Simulation summary

| Formula | Symmetry | System | Method | Remark | Volume per atom [A^3/atom] | experiment |
|---|---|---|---|---|---|---|
| Cd1 Ti1 | P6̄m2 | - | MACE-MPA-0 (machine-learned potential) | - | 19.5 | Cd1 Ti1 (P4/nmm): volume 18.88 Å³/atom (diffraction) |
| Cu2 S2 Se2 Sn1 Zn1 | Cmm2 | - | r2SCAN meta-GGA | - | 21.4 | - |
| Ga2 Nb1 Rh3 | P4/mmm | - | r2SCAN meta-GGA | - | 14.2 | - |
| Ag3 Ga2 In1 O6 | C2/m | - | HSE06 hybrid DFT | - | 12.9 | - |
| Bi2Sc2STe5 | R3m | - | rVV10 | - | 31.7 | - |
| Mo4 Nb1 Pt2 Rh1 | P4̄m2 | - | r2SCAN meta-GGA | - | 15.7 | - |
| Be1 Cd2 S3 Se1 Zn1 | Pm | - | PET-OMAD-S (machine-learned potential) | - | 21.1 | - |
| ordered Ta₄CoSi₀.₅Ge₀.₅ | P422 | - | HSE06 hybrid DFT | - | 15.8 | - |
| Al1 Ca1 Ga1 La1 | F4̄3m | - | r2SCAN meta-GGA | - | 26.3 | - |
| YScInN3 | P3m1 | -3% biaxial strain in the (0001) plane | DFT-LDA | - | 11.8 | - |
| Ba2 Na1 O1 Sb1 | P4/mmm | - | MS1 | - | 28.7 | - |
| Al3NPAs | P3m1 | at 8 GPa | r2SCAN meta-GGA | - | 16.4 | - |
| V2 W1 | I4/mmm | - | r2SCAN+rVV10 | - | 14.0 | - |
| W3Te4 | P63/m | - | HSE06 hybrid DFT | - | 23.8 | - |
| CaCdCu4O6 | Pmm2 | -3% biaxial strain in the (100) plane | HSE12s | - | 11.4 | - |
| ordered ZrGe₀.₂₅Sn₀.₇₅ | P4̄3m | - | PET-OMat-S (machine-learned potential) | - | 33.9 | - |
| YNi2Zn4 | I4/mmm | - | AM05 | - | 14.2 | - |
| N1 V3 | P6₃22 | - | DFT (PBEsol) | - | 11.2 | - |
| Ag1 Co2 La1 | P4/mmm | - | r2SCAN meta-GGA | - | 17.4 | - |
| Pd1 Pt1 Ta2 | Cmmm | under biaxial strain of +1.5% in the (001) plane | PET-OMat-S (machine-learned potential) | - | 16.8 | - |
| Ag1 Mg1 Y2 | P4/mmm | - | r2SCAN+SOC | - | 25.6 | - |
| Cs3 I5 In2 | C2/m | - | HSE06 hybrid DFT | - | 52.7 | - |
| face-centered cubic Rh | - | - | r2SCAN meta-GGA | - | 13.8 | volume 13.75 Å³/atom (diffraction) |
| Rh2Cu3 | I4/mmm | - | HISS | doubtful | 13.0 | - |